First-principles data

crystal & space group & system & functional & remark & average volume per atom [Å3/atom] & lab value \\
\hline
FePtPdNi & Pmmm & at 8 GPa & PBE & - & 13.1 & - \\
InGaO3 & R3c & - & PBE & - & 11.6 & InGaO3 (P63/mmc): volume = 11.42 Å³/atom (diffraction) \\
In5AlP6 & P-4m2 & at 3 GPa & GFN1-xTB (tight binding) & - & 24.6 & - \\
Sc2InN3 & C2/m & -1.6% isotropic strain within the (001) plane & SevenNet-0 (machine-learned potential) & - & 11.7 & - \\
ScGe2SbS5 & P3m1 & - & rev-vdW-DF2 & - & 21.4 & - \\
Ba2CoS2Br2 & I4/mmm & no spin & revPBE & - & 28.4 & - \\
Zr2Pb4C3Ge3 & P3m1 & - & PET-MAD-S 1.6 (machine-learned potential) & doubtful: it relaxed to a cell whose proportions differ from the given one's by over 8% & 23.2 & - \\
PtCuSn2 & P-3m1 & -1% biaxial strain in the (0001) plane & WC & - & 19.3 & - \\
InCu7O4 & C2/m & [001] axis strained uniaxially by -1% & PBE & - & 14.7 & - \\
Ti2N2O & Cmc21 & - & SevenNet-0+D3(BJ) (machine-learned potential) & - & 15.3 & - \\
C15 ZrMo2 & Fd-3m & - & PBEsol & - & 17.8 & volume = 18.20 Å³/atom (diffraction) \\
GdB6 & Pm-3m & - & r2SCAN & - & 9.8 & volume = 9.93 Å³/atom (diffraction) \\